Calculated properties

At the DD-r²SCAN level, the carbon-carbon pair (CN–CN) in c-boron nitride (lowest-energy configuration for each charge state) (remark: not checked against measurements) shows a transition level ε(0/+1) measured from the VBM of 0.45 eV, a pressure coefficient of ε(+1/0) − E_V of -8 meV/GPa and a pressure coefficient of the depth of the (+1/0) charge transition level below the conduction band edge of 12 meV/GPa.
At the HSE06 on r²SCAN geometries level, an extra Ti atom in amorphous Al3O3N (Fermi level at mid-gap) (remark: not checked against measurements; a learned potential made the glass) shows an energetically favoured charge state of 3 e.
At the rev-vdW-DF2 on r²SCAN+rVV10 geometries level, the reaction Si-OH + H2S → Si-SH + H2O of one molecule with one Si-OH bond in amorphous SiO2 containing one OH for every six silicon atoms (simulated as Si36O75H6) (search over bonds of this kind, lowest result) (remark: barely checked against measurements; the glass is a bond-switching model; probably about 0.2 eV too low, to judge by coupled cluster on molecules) shows a transition-state energy relative to the gas-phase molecule and pristine glass of 1.20 eV.
According to rev-vdW-DF2, the band of the O-H stretch of hydrogen-bonded OH bonded to Si (the lower in wavenumber of 2 such; one mode per cell) at the reacting site after the step O-H* + Hf(NMe2)4 → O-Hf(NMe2)3* + HNMe2 on β-Si3N4(0001) with OH and NH coverages of 6.0 and 6.0 nm⁻² (A_cell = 1.5 nm²) (remark: the product may have lower forms) has a mean length of the bonds involved in the stretch of 0.993 Å.
According to ωB97M-V with measured sublimation enthalpies and rev-vdW-DF2's formation energy of the solid, the reaction 2 Ni(iPr-dad)2(g) + 3 Al(CH3CH(CH2)CH3)3(g) → Ni2Al3(s) + 9 CH3C(CH2)CH3(g) + 8 CH3CCH(g) + 8 HCN(g) + 33/2 H2(g) (iPr-dad: 1,4-diisopropyl-1,4-diazabutadiene) (remark: this method missed its lab check) has a ΔH_rxn(298 K) of 30.10 eV.
According to r²SCAN with half a core hole, an O atom (neighbours In at 2.07 Å (which has 5 O), In at 2.07 Å (5 O), In at 2.14 Å (5 O)) in a-InZnO (In:Zn = 5:1) (sample 2, generated by quenching, no defect introduced, smeared by 1 eV, energy axis anchored to the peak position measured for ZnO) (remark: not checked against measurements; a learned potential made the glass) has a σ_peak (O K-edge absorption, 1st of 3 peaks) of 1.06 Mb, an O K-edge absorption cross section at the 2nd of 3 peaks of 0.98 Mb and an O K-edge XANES intensity at the top of peak 3 of 3 (as a cross section) of 0.51 Mb.
At the r²SCAN+rVV10 level, WCl5 on W(110) with one threefold-hollow O per two surface W atoms in a (2×1) arrangement (molecular adsorption, coverage 0.88 nm⁻²) (remark: partly dissociated, with a bond stretched by over 18%; at best metastable, as a reacted form is lower in r2SCAN+rVV10) shows a surface preparation energy (distortion to the adsorption geometry) of 0.44 eV, an adsorbate strain energy (distortion/interaction analysis) of 2.44 eV, a ΔE_int of the deformed adsorbate and slab of -5.11 eV, a dispersion component of the adsorption energy from the nonlocal correlation functional of -0.82 eV, a change in zero-point vibrational energy on adsorption of 0.01 eV and a highest harmonic vibrational frequency of the adsorbate of 404 1/cm.
At the r²SCAN+rVV10//rev-vdW-DF2 level, the surface step TaBr_ads → Ta_ads + Br_ads on TaSi2(10-12) (Si-terminated) with 3.9 Cl per nm² preadsorbed (lateral cell area: 1.53 nm²) (remark: the same calculation in rev-vdW-DF2 missed its lab check on clean surfaces' barriers; the layer rearranges into a higher form than its reference, and a lower one may exist; only an estimate, as no saddle converged) shows an activation energy from the adsorbed reactant of 2.14 eV.
According to PBEsol with a finer k-mesh on r²SCAN+rVV10 geometries, a ferroelectric Pca2_1 ZrO2(001) film sandwiched between Ti-terminated TiN(111) electrodes under short-circuit conditions (8 cation planes thick, rock-salt TiN strained to fit the film, abrupt single-domain model, polarization counted from cubic fluorite, with 1/2 O added for each outermost cation at its top interface, polarized toward the top interface) (remark: the same calculation in HSE06 missed its lab check) has an electron injection barrier at the electrode from which the polarization points away of 0.76 eV, a Φ_n (P pointing toward the interface) of 0.31 eV, a hole Schottky barrier height with polarization pointing away from the interface of 3.08 eV and a hole Schottky barrier height with polarization pointing toward the interface of 3.54 eV.
According to ωB97M-V/SMD//B3LYP-D4 with 12 explicit outer waters and a learned potential's vibrations, the aqueous conversion of [Bi(NH2OH)(OH)(H2O)5]²⁺ (capped octahedral, singlet, ligand bound by 1 amine N, protonated at O on N) to [Bi(NH2OH)(OH)(H2O)5]²⁺ (pentagonal bipyramidal, singlet, ligand bound by 1 O on N, protonated at amine N) (ligand, in any protonation state: hydroxylamine) (remark: not checked against measurements; unsure by about 10 kJ/mol) has a ΔG°(25 °C) of 14.0 kJ mol⁻¹.
According to HSE06 on r²SCAN+rVV10 geometries, perovskite SrTiO3:Ba,Zr (1 Ba_Sr + 1 Zr_Ti per 8 f.u.) (one quasi-random cell, stress-free, space group R3) (remark: not checked against measurements) has a calculated VBM–CBM gap of 3.8 eV.
At the HSE06 level, the strontium-tungsten pair (SrHf–WHf) in HZO in #7 (atomically ordered alloy, global-minimum geometry for each charge state q) (remark: the supercell may bias an open shell's anisotropy; not checked against measurements) shows a lowest eigenvalue of the elastic dipole tensor in charge state -1, with the Fermi level at the VBM (positive for lattice expansion) of 8.9 eV, a middle principal elastic dipole moment at charge -1, Fermi level at VBM (sign convention: positive expands the crystal) of 13.7 eV and a P_max(q = -1, E_F = E_VBM), largest eigenvalue of the elastic dipole tensor (positive = expansion) of 18.3 eV.
According to r²SCAN, Rh2Si in #62 (structure type Co2Si, b < a < c, shear plane (010), shear direction [100], all other σ_ij = 0) has a strain perpendicular to the slip plane at a shear strain of 1.4% of 0.0 %, a strain perpendicular to the slip plane at a shear strain of 3.5% of 0.2 %, a strain perpendicular to the slip plane at a shear strain of 7% of 0.9 %, a strain perpendicular to the slip plane at a shear strain of 10.5% of 2.1 %, a strain perpendicular to the slip plane at a shear strain of 12.2% of 2.8 % and a strain perpendicular to the slip plane at a shear strain of 14% of 3.7 %.
According to HSE06, the boron-lithium pair (BMg–LiMg) in magnesium oxide (charge -1, spin 1/2, about Cs symmetry, nucleus: B with 3 O at 1.51 to 1.58 Å, 1 Li at 2.50 Å and 2 Mg at 2.51 Å, part of the defect and with the most spin) has a C_Q(¹¹B) of -1.44 MHz, an asymmetry parameter of the electric-field-gradient (EFG) tensor of 0.53, a Voronoi atomic spin population ρ of 0.653 electrons, a l = 0 projected spin population in the atom's PAW sphere of 0.124 electrons and a p-projected spin magnetization within the atom's PAW sphere of 0.273 electrons.
According to PBE0-D3(BJ) on r²SCAN+rVV10 geometries, the reaction C-C + HBr → C-Br + H-C of one molecule with one C-C bond in hydrogenated amorphous carbon (a-C:H) with 36% H (modelled as C96H54) (at one 1.57 Å bond picked as typical, with the attacked C bonded to 1 H and 3 C, and the leaving C to 4 C at angles of 98°, 104° and 121° to the bond) (remark: barely checked against measurements; the glass is a bond-switching model; probably about 0.2 eV too low, to judge by coupled cluster on molecules; the highest of 2 saddles; the product is barely a minimum) has a transition-state energy relative to the gas-phase molecule and pristine glass of 4.14 eV and an E_act with respect to the molecule's most favorable state next to the bond of 2.86 eV.
According to LAK on r²SCAN geometries, an O atom (bonded to 3 In and 1 Ga; 3.75 Å from the defect) at interstitial H (charge -1; as H on metal; nearest metals In at 1.8 Å, In at 2.2 Å, Zn at 2.8 Å, In at 3.2 Å and Ga at 3.4 Å) in amorphous In-Ga-Zn oxide (In:Ga:Zn = 3:2:1) (remark: such values missed their lab check; a learned potential made the glass; usually not the lowest form at this charge) has a C_Q(¹⁷O) of 3.21 MHz.
According to TASK on r²SCAN+rVV10 geometries, a ferroelectric Pca2_1 Hf0.5Zr0.5O2(001) film sandwiched between Ti-terminated TiN(111) electrodes under short-circuit conditions (8 cation planes thick, ordered alloy, rock-salt TiN strained to fit the film, abrupt single-domain model, polarization counted from cubic fluorite, with Ta in place of all the outermost cations and 1/2 O added for each outermost cation at its top interface, at the bottom electrode) (remark: the same calculation in r2SCAN+rVV10 missed its lab check; includes any change in the interface's bonding) has a ΔΦ_B for electrons (P away from electrode − P toward electrode) of 0.68 eV.
According to r²SCAN, Br bound to the Si vacancy in pentatitanium trisilicide in #193 (9 Ti and 2 Si around the bromine atom) (remark: rough, from a coarse k-mesh) has a relaxation volume ΔV_rel of 2.1 Å3.
According to ωB97X-D3(BJ), gaseous Mo(CO)5(thf)⁺ (doublet, cation of: pentacarbonyl(tetrahydrofuran)molybdenum) has a largest carbon–molybdenum–oxygen bond angle of 180 degrees.
According to HSE06//r²SCAN+rVV10, α-Al2O3(1-102) (initially bare) at a coverage of 1.6 HBr/nm² (A = 1.22 nm² per surface cell) has a shift of the vacuum level from the unmodified surface, relative to the potential deep in the slab of 1.03 eV.
According to HSE06//r²SCAN+rVV10, the removal of one surface atom as GeH2(g) on Ge(110), with one H on each top Ge atom, after adsorbing 1.5 H per nm² (1.36 nm² cell) (remark: not checked against measurements; a rebuilt layer, which a real surface needn't reach; an upper bound) has a lowest removal energy found among the sites, with any ligands supplied by the surface of 3.89 eV.
Measurements on the (110) surface of Rh (Fm-3m) find a work function of 4.8 eV ((110) face). At the PBEsol level, rhodium(110) in #225 (unreconstructed surface) (remark: not checked against measurements) shows a work function φ of 4.7 eV.
According to r²SCAN+rVV10, the etch step H(g) → H (on its neighbour Si), with the surface's Ge-Si parted (the first reaction of H• near the Ge-Si back bond of (*Si)2(*SiF)GeF) on Si0.5Ge0.5(100)-(2×1), with one F on each dimer atom (near the site: one Si atom starts bonded to Si at 2.35, Ge at 2.39, Ge at 2.40, Ge at 2.40 Å, 1.22 nm² cell) (remark: not checked against measurements; one random arrangement of the alloy) has an energy change from the separated reactants to the product of -1.24 eV.
At the r²SCAN+rVV10 level, a shorted capacitor of polar (Pca21) Hf0.5Zr0.5O2 (111) between Ru(0001) electrodes (6 cation planes thick, ordered alloy, hcp Ru strained to fit the film, abrupt single-domain model, polarization counted from cubic fluorite, with Nb in place of the metal of the electrode's first plane at its top interface, polarized toward the top interface) (remark: not checked against measurements; the film became distorted at an interface) shows an out-of-plane polarization P_z of the film's central structure, evaluated at zero field with cubic fluorite as the reference of 26.3 μC/cm², an electric flux density at the center of the film of 24.5 μC/cm², a strain normal to the interface at the film's mid-thickness, taking bulk with the same in-plane lattice as zero of 0.1 % and a mean out-of-plane polar cation–anion off-centring in the bulk material of 0.17 Å.